Calculated properties

As measured, LaB6 (Pm-3m) has a Young's modulus of 479 GPa (298 K), a Poisson's ratio of 0.2, a C11 of 474 GPa (single crystal, 200 K, ultrasonic) and a C12 of 18.2 GPa (single crystal, 300 K, sound velocity). Calculations on LaB6 [Pm-3m] with HSEsol yield a shear modulus of a randomly oriented polycrystal of 139 GPa, an E (polycrystalline average) of 334 GPa, a polycrystalline Poisson's ratio ν of 0.203, a single-crystal elastic constant C11 of 509 GPa, a single-crystal elastic constant C12 of 26.6 GPa and a single-crystal elastic constant C13 of 26.6 GPa.

Experimentally, Tl (P63/mmc) has a shear modulus of 2.71 GPa, a Young's modulus of 8.27 GPa, a Poisson's ratio of 0.45 (α-Tl, hcp), a C11 of 41.9 GPa (α-Tl, hcp), a C12 of 35.4 GPa (single crystal, 300 K, ultrasonic pulse-echo) and a C13 of 29 GPa (single crystal, 300 K, ultrasonic pulse-echo). Calculations on hcp Tl with optB86b-vdW yield a shear modulus of a randomly oriented polycrystal of 7.03 GPa, an E (polycrystalline average) of 19.7 GPa, a polycrystalline Poisson's ratio ν of 0.401, a single-crystal elastic constant C11 of 39.5 GPa, a single-crystal elastic constant C12 of 30.9 GPa and a single-crystal elastic constant C13 of 25.7 GPa.

Calculations on marcasite-type FeSe2 [Pnnm] with HSEsol yield a shear modulus of a randomly oriented polycrystal of 109 GPa, an E (polycrystalline average) of 255 GPa, a polycrystalline Poisson's ratio ν of 0.166, a single-crystal elastic constant C11 of 275 GPa, a single-crystal elastic constant C12 of 40.8 GPa and a single-crystal elastic constant C13 of 78.9 GPa.

Measurements on In (I4/mmm) find a shear modulus of 3.68 GPa (A6), a Young's modulus of 10.8 GPa (annealed), a Poisson's ratio of 0.441 (polycrystal, 298 K), a C11 of 45.3 GPa (tetragonal, single crystal), a C12 of 40 GPa (single crystal) and a C13 of 41.1 GPa (bct, single crystal, 300 K). Calculations on In [I4/mmm] with revPBE yield a shear modulus of a randomly oriented polycrystal of 4.12 GPa, an E (polycrystalline average) of 11.9 GPa, a polycrystalline Poisson's ratio ν of 0.439, a single-crystal elastic constant C11 of 41.2 GPa, a single-crystal elastic constant C12 of 23.8 GPa and a single-crystal elastic constant C13 of 31.1 GPa.

With r2SCAN+D3, we obtain for h-HoMnO3 a shear modulus of a randomly oriented polycrystal of 79.6 GPa, an E (polycrystalline average) of 208 GPa, a polycrystalline Poisson's ratio ν of 0.304, a single-crystal elastic constant C11 of 240 GPa, a single-crystal elastic constant C12 of 121 GPa and a single-crystal elastic constant C13 of 138 GPa.

When Cr2GeC (P63/mmc) is measured, the shear modulus is 80 GPa (211 MAX phase), the Young's modulus is 245 GPa and the Poisson's ratio is 0.29 (211 MAX phase). With r2SCAN0, we obtain for Cr2GeC MAX phase [P63/mmc] a shear modulus of a randomly oriented polycrystal of 102 GPa, an E (polycrystalline average) of 255 GPa, a polycrystalline Poisson's ratio ν of 0.253, a single-crystal elastic constant C11 of 310 GPa, a single-crystal elastic constant C12 of 136 GPa and a single-crystal elastic constant C13 of 90.7 GPa.

Experimentally, Cs2AgBiCl6 (Fm-3m) has a C11 of 42.8 GPa (single crystal, 293 K, Brillouin light scattering) and a C12 of 21.2 GPa (single crystal, 293 K, Brillouin light scattering). Calculations on Cs2AgBiCl6 double perovskite [Fm-3m] with HSE yield a shear modulus of a randomly oriented polycrystal of 8.39 GPa, an E (polycrystalline average) of 22.5 GPa, a polycrystalline Poisson's ratio ν of 0.344, a single-crystal elastic constant C11 of 36.5 GPa, a single-crystal elastic constant C12 of 18.0 GPa and a single-crystal elastic constant C13 of 18.0 GPa.

With MS2, we obtain for filled skutterudite PrFe4P12 a shear modulus of a randomly oriented polycrystal of 128 GPa, an E (polycrystalline average) of 303 GPa, a polycrystalline Poisson's ratio ν of 0.184, a single-crystal elastic constant C11 of 342 GPa, a single-crystal elastic constant C12 of 68.6 GPa and a single-crystal elastic constant C13 of 68.6 GPa.

Experimentally, Sr(NO3)2 (Pa-3) has a shear modulus of 13.8 GPa (298 K, Hill average of single-crystal elastic constants), a Young's modulus of 30.9 GPa (293 K, Hill average of single-crystal elastic constants), a Poisson's ratio of 0.302 (298 K, Hill average of single-crystal elastic constants), a C11 of 42.55 GPa (293 K, ultrasonic) and a C12 of 29.21 GPa (cubic, single crystal, 293 K). Calculations on Sr(NO3)2 [Pa-3] with r2SCAN0 yield a shear modulus of a randomly oriented polycrystal of 13.6 GPa, an E (polycrystalline average) of 36.5 GPa, a polycrystalline Poisson's ratio ν of 0.336, a single-crystal elastic constant C11 of 48.1 GPa, a single-crystal elastic constant C12 of 31.5 GPa and a single-crystal elastic constant C13 of 31.5 GPa.

Measurements on CaB6 (Pm-3m) find a Young's modulus of 452 GPa (CaB6 type). With GGA-PBE, we obtain for CaB6 [Pm-3m] a shear modulus of a randomly oriented polycrystal of 84.8 GPa, an E (polycrystalline average) of 214 GPa, a polycrystalline Poisson's ratio ν of 0.262, a single-crystal elastic constant C11 of 433 GPa, a single-crystal elastic constant C12 of 8.4 GPa and a single-crystal elastic constant C13 of 8.4 GPa.

Measurements on LuNi2B2C (I4/mmm) find a C11 of 293.9 GPa (77 K, ultrasonic phase method) and a C12 of 163.4 GPa (77 K, ultrasonic phase method). With B3LYP, we obtain for LuNi2B2C [I4/mmm] a shear modulus of a randomly oriented polycrystal of 68.9 GPa, an E (polycrystalline average) of 184 GPa, a polycrystalline Poisson's ratio ν of 0.332, a single-crystal elastic constant C11 of 271 GPa, a single-crystal elastic constant C12 of 136 GPa and a single-crystal elastic constant C13 of 142 GPa.

In the lab, Cr3C2 (Pnma) shows a shear modulus of 182 GPa (polycrystal, ultrasonic interferometry), a Young's modulus of 400 GPa (orthorhombic, approximate value) and a Poisson's ratio of 0.22 (orthorhombic). With OFR2, we obtain for Cr3C2 [Pnma] a shear modulus of a randomly oriented polycrystal of 177 GPa, an E (polycrystalline average) of 451 GPa, a polycrystalline Poisson's ratio ν of 0.275, a single-crystal elastic constant C11 of 498 GPa, a single-crystal elastic constant C12 of 226 GPa and a single-crystal elastic constant C13 of 236 GPa.

Calculations on C15 ZrCr2 with MS2 yield a shear modulus of a randomly oriented polycrystal of 45.6 GPa, an E (polycrystalline average) of 127 GPa, a polycrystalline Poisson's ratio ν of 0.391, a single-crystal elastic constant C11 of 241 GPa, a single-crystal elastic constant C12 of 170 GPa and a single-crystal elastic constant C13 of 170 GPa.

Calculations on BaV2O6·H2O [P212121] with r2SCAN+D4 yield a shear modulus of a randomly oriented polycrystal of 18.1 GPa, an E (polycrystalline average) of 46.2 GPa, a polycrystalline Poisson's ratio ν of 0.278, a single-crystal elastic constant C11 of 62.3 GPa, a single-crystal elastic constant C12 of 31.6 GPa and a single-crystal elastic constant C13 of 25.1 GPa.

With PBE+D3, we obtain for W5B21 [P63/m] a shear modulus of a randomly oriented polycrystal of 254 GPa, an E (polycrystalline average) of 593 GPa and a polycrystalline Poisson's ratio ν of 0.165.

When LaAl2 (Fd-3m) is measured, the C11 is 144 GPa. With HSE06+D3, we obtain for cubic Laves phase LaAl2 a shear modulus of a randomly oriented polycrystal of 55.2 GPa, an E (polycrystalline average) of 134 GPa, a polycrystalline Poisson's ratio ν of 0.216, a single-crystal elastic constant C11 of 168 GPa, a single-crystal elastic constant C12 of 33.9 GPa and a single-crystal elastic constant C13 of 33.9 GPa.